Calculated properties

In2Ge2O5 in P-3m1, no. 164 by r2SCAN meta-GGA (remark: doubtful) -> ⟨ε∞⟩ 7.582, direction-averaged n(0) 2.753
ordered AlP0.25As0.5Sb0.25 in Pmm2, no. 25, +3% biaxial strain in the (001) plane, other dimensions held by DFT (PBEsol) (remark: doubtful) -> ⟨ε∞⟩ 10.59, direction-averaged n(0) 3.253
calcite-type GaBO3 in R-3c, no. 167 by DFT (PBE) -> ⟨ε∞⟩ 3.721, direction-averaged n(0) 1.929, Δn (ne − no) -0.110
In2AlP2As in P3m1, no. 156 by DFT (PBE) (remark: doubtful) -> ⟨ε∞⟩ 11.15, direction-averaged n(0) 3.340
spinel ZnIn2O4 in Fd-3m by DFT (PBEsol) (remark: doubtful) -> ⟨ε∞⟩ 4.778, direction-averaged n(0) 2.186
BaPbSn2O6 in I4mm by DFT (PBEsol) (remark: doubtful) -> ⟨ε∞⟩ 5.357, direction-averaged n(0) 2.314
ordered In0.5Ga0.25Al0.25P in Cm, no. 8 by DFT (PBEsol) (remark: doubtful) -> ⟨ε∞⟩ 10.29, direction-averaged n(0) 3.208
wurtzite GaN by PW91 -> ⟨ε∞⟩ 5.953, direction-averaged n(0) 2.440; vs measured: electronic permittivity = 5.35, refractive index = 2.33
SrZrO3 in R3m by DFT (PBEsol) -> ⟨ε∞⟩ 4.585, direction-averaged n(0) 2.141, Δn (ne − no) -0.012
InGaAlN3 in P3m1 by DFT (PBEsol) (remark: doubtful) -> ⟨ε∞⟩ 6.799, direction-averaged n(0) 2.607
ordered Al0.5In0.5N in Cm, no. 8, +1.5% biaxial strain in the (001) plane by r2SCAN+D3(BJ) -> ⟨ε∞⟩ 5.624, direction-averaged n(0) 2.371
LiYF2I2 in R3m by PBE+D3(BJ) -> ⟨ε∞⟩ 3.557, direction-averaged n(0) 1.886
ZnTe in P63mc, no. 186 by DFT (PBEsol) (remark: doubtful) -> ⟨ε∞⟩ 9.010, direction-averaged n(0) 3.002; vs measured: ZnTe (F-43m): electronic permittivity = 7.28, refractive index = 2.7 (n_infinity, electronic long-wavelength limit)
matlockite-type BaFBr in P4/nmm, no. 129 by DFT-LDA -> ⟨ε∞⟩ 3.395, direction-averaged n(0) 1.843, Δn (ne − no) -0.023; vs measured: refractive index = 1.724 (powder, at 589 nm, along c, grain immersion in white light)
InAl5Sb6 in P3m1 by DFT (PBEsol) (remark: doubtful) -> ⟨ε∞⟩ 13.22, direction-averaged n(0) 3.637
chalcopyrite AgAlTe2, +3% uniaxial strain along [100], other dimensions held by DFT-LDA (remark: doubtful) -> ⟨ε∞⟩ 9.354, direction-averaged n(0) 3.058